At the r2SCAN level, monoclinic TiNiCu2 (P2_1/m) (biaxially strained by +1% in the (001) plane) shows a lattice parameter along the a axis of 5.152 Å, a unit cell dimension b of 3.807 Å, a c of 5.489 Å, a mass density of 7.750 g/cm3, a mean NN distance of 2.464 Å and a minimum first-shell coordination distance d_min of Ni of 2.412 Å.
At the PET-OMat-S (machine-learned potential) level, tetragonal La2NiPtGa4Al8 (I4/mmm) shows a wavenumber of the lowest-lying optical phonon at the Brillouin zone centre (negative if imaginary) of 68.71 1/cm.
At the r2SCAN level, hexagonal TiB2 (P6/mmm) (using the InB2 cell parameters) shows a mean NN distance of 2.124 Å and a mean distance d_avg of the 12 nearest atoms from the Ti site of 2.760 Å.
At the LDA level, tetragonal CaCr2In4 (I4/mmm) (remark: not the ground state) shows a net magnetic moment μ of 0.9 Bohr magnetons per atom.
According to PBEsol+D3(BJ), CO2-III (under 4 GPa) has a reciprocal of the direction-averaged inverse hole effective mass of 2.296 mₑ.
At the PBEsol level, LiCu8 (I4/mmm) shows a wavenumber of the lowest-lying optical phonon at the Brillouin zone centre (negative if imaginary) of 143.5 1/cm.
At the r2SCAN+rVV10 level, rhombohedral Zr4NbN5 (R-3m) shows a density of states within about 0.2 eV of the Fermi energy of 0.326 states/eV per atom.
Measurements on unstrained UPSe (P4/nmm) find an ordered moment of 1.35 μB (for U, 4 K, neutron powder diffraction). At the LDA level, tetragonal UPSe (P4/nmm) ([001] axis strained by +2.4%, remaining dimensions unchanged) shows a density of states within about 0.2 eV of the Fermi energy of 2.147 states/eV per atom, a spin polarization near the Fermi level of 77.44 % and a largest on-site spin moment of 1.929 μ_B.
At the MACE-MPA-0 (machine-learned potential) level, Zr6PdGa (Pm-3) shows a volume of 20 Å³/atom.
According to PBEsol, orthorhombic Mg3HgS3Se (Amm2) (remark: without LO-TO splitting) has a maximum zone-center phonon frequency (no LO-TO splitting) of 338 1/cm.
According to r2SCAN, TiIrCuIn (F-43m) has a lattice parameter along the a axis of 6.289 Å, a mass density of 11.18 g/cm3, a mean NN distance of 2.723 Å, a minimum first-shell coordination distance d_min of Cu of 2.723 Å and a d_max from Cu to its first coordination shell of 2.723 Å.
As measured, unstrained InSe (γ, R3m) has a band gap of 1.25 eV (single crystal, 298 K, PL peak energy, exfoliated multilayer flake about 20 nm thick, photoluminescence). According to HSE06+D3, gamma-InSe (biaxially strained by +2.4% in the (10-10) plane) has a theoretical bandgap energy of 1.2 eV.